[r2SCAN+SOC] NS3Y3 in P21/c, monoclinic: Eg (r2SCAN+SOC) = 2.60 eV
[r2SCAN+SOC] CsCuHfS3 in Cmcm, orthorhombic: Eg (r2SCAN+SOC) = 1.00 eV; vs measured: band gap = 1.7 eV (powder, diffuse reflectance)
[r2SCAN+SOC] AgBr4GaHg in I-4, tetragonal: Eg (r2SCAN+SOC) = 1.89 eV
[r2SCAN+SOC] C20H17O2P in Cc, monoclinic: Eg (r2SCAN+SOC) = 3.31 eV
[r2SCAN+SOC] AtPSr2 in R-3m, rhombohedral: Eg (r2SCAN+SOC) = 1.87 eV
[r2SCAN+SOC] SrGaS3 in P-1: Eg (r2SCAN+SOC) = 2.74 eV
[r2SCAN+SOC] C4H4Cl4O3 in P21/c, monoclinic: Eg (r2SCAN+SOC) = 4.89 eV
[r2SCAN+SOC] CuSe3I in R-3m: Eg (r2SCAN+SOC) = 1.25 eV; vs measured: band gap = 1.95 eV
[r2SCAN+SOC] C4H8Br2CdN8 in P21/c, monoclinic: Eg (r2SCAN+SOC) = 4.03 eV
[r2SCAN+SOC] Ba3O8P2 in R-3m, rhombohedral: Eg (r2SCAN+SOC) = 5.92 eV
[r2SCAN+SOC] Ca2N4SnZr in P2/m, monoclinic: Eg (r2SCAN+SOC) = 1.47 eV
[r2SCAN+SOC] ClCsFI in R3m, rhombohedral: Eg (r2SCAN+SOC) = 2.70 eV
[r2SCAN+SOC] H6Li4Os in R-3c, rhombohedral: Eg (r2SCAN+SOC) = 2.90 eV
[r2SCAN+SOC] In2ThSnTe4 in P2/m: Eg (r2SCAN+SOC) = 0.46 eV
[r2SCAN+SOC] BrCl5HfRb2 in I4mm, tetragonal: Eg (r2SCAN+SOC) = 3.88 eV
[r2SCAN+SOC] CuInSe4Sn in I-4, tetragonal: Eg (r2SCAN+SOC) = 0.57 eV; vs measured: CuInSe4Sn (tetragonal): band gap = 0.71 eV